Calculated properties

elpasolite Cs2KScCl6 [Fm-3m] was studied in PBE, where its lattice parameter a equals 11.07 Å, its density equals 2.756 g cm⁻³, its mean NN distance equals 2.840 Å and its minimum distance between any two atoms equals 2.504 Å. When Cs2KScCl6 (Fm-3m) is measured, a = 10.873 Å (elpasolite).
Within PBEsol, Cl_O (site 3 of 3) in Ta₂O₅ [Pmmn] (10% Cl-doped) is found to have a lattice parameter a of 3.844 Å, a length of lattice vector b of 14.09 Å, a c-axis lattice parameter of 3.845 Å, an average distance from the dopant site to its 2 nearest neighbors of 2.466 Å and a lattice volume change on a per-atom basis of 7.907 %.
CrWCN [Pmm2] was studied in r2SCAN, where its lattice parameter a equals 2.739 Å, its length of lattice vector b equals 2.806 Å and its c-axis lattice parameter equals 4.830 Å.
CuSi₂P₃ [P3m1] was studied in PBE, where its lattice parameter a equals 3.742 Å, its c-axis lattice parameter equals 9.068 Å, its density equals 3.211 g cm⁻³, its mean NN distance equals 2.243 Å and its minimum distance between any two atoms equals 2.173 Å.
Within PBE, Ge_Si (next to 4 Co) in Co₃NiSi₈ [Pmmm] (1 in every 16 substituted) is found to have a lattice parameter a of 3.821 Å, a length of lattice vector b of 5.392 Å, a c-axis lattice parameter of 7.593 Å, an average distance from the dopant site to its 4 nearest neighbors of 2.374 Å and a lattice volume change on a per-atom basis of 1.011 %.
MnS [Fm-3m] was studied in PBEsol (remark: not the ground state), where its lattice parameter a equals 4.949 Å. Experiment gives MnS (Fm-3m) a = 5.21 Å (NaCl type (B1), 299 K).
A (11-20) film of NbN (ca. 9 Å thick) was studied in PBEsol, where its lattice parameter a equals 2.855 Å, its length of lattice vector b equals 5.081 Å, its mean NN distance equals 2.142 Å and its distance between the outermost atomic planes equals 7.159 Å.
SbInSe2Te [R3m] was studied in PBE+D3(BJ), where its lattice parameter a equals 4.126 Å and its c-axis lattice parameter equals 27.91 Å.
CsCl-type AgY was studied in r2SCAN, where its lattice parameter a equals 3.628 Å, its density equals 6.845 g cm⁻³, its mean NN distance equals 3.142 Å and its minimum distance between any two atoms equals 3.142 Å. As measured, it has a = 3.61 Å (diffraction).
W substituting for Ta in ZrTiTaN3 [P3m1] (1 in 4) was studied in PBEsol, where its lattice parameter a equals 3.082 Å, its c-axis lattice parameter equals 7.634 Å, its average distance from the dopant site to its 6 nearest neighbors equals 2.192 Å and its lattice volume change on a per-atom basis equals -0.260 %.
Within PBEsol, ordered W₀.₄Mo₀.₆ [C2/m] is found to have a lattice parameter a of 12.96 Å, a length of lattice vector b of 4.442 Å, a c-axis lattice parameter of 2.718 Å, a density of 14.05 g cm⁻³, a mean NN distance of 2.718 Å and a conventional unit cell angle β of 98.00 deg.
Within PBEsol, ordered Sn₀.₅Ge₀.₅O₂ [P4̄2₁m] is found to have a lattice parameter a of 4.597 Å and a c-axis lattice parameter of 6.110 Å.
Within r2SCAN, Te_P in Zn₂PBr [P3m1] (1 in every 9 substituted) is found to have a lattice parameter a of 4.036 Å, a c-axis lattice parameter of 6.960 Å, an average distance from the dopant site to its 4 nearest neighbors of 2.623 Å and a lattice volume change on a per-atom basis of 2.392 %.
Sb_Mg in chalcopyrite MgSiN₂ [I4̄2d] (1 in every 10 substituted) was studied in r2SCAN, where its lattice parameter a equals 4.653 Å, its c-axis lattice parameter equals 8.004 Å, its average distance from the dopant site to its 4 nearest neighbors equals 2.337 Å and its lattice volume change on a per-atom basis equals 2.758 %.
Within PBE, RbNaHI [P4mm] is found to have a lattice parameter a of 4.335 Å, a c-axis lattice parameter of 7.442 Å, a density of 2.806 g cm⁻³, a mean NN distance of 2.681 Å and a minimum distance between any two atoms of 2.194 Å.
Tl_Pb (site 1 of 4) in Pb₂ZnO₃ [P4mm] (25% Tl-doped) was studied in rev-vdW-DF2, where its lattice parameter a equals 3.998 Å, its c-axis lattice parameter equals 12.70 Å, its average distance from the dopant site to its 4 nearest neighbors equals 2.466 Å and its lattice volume change on a per-atom basis equals -5.736 %.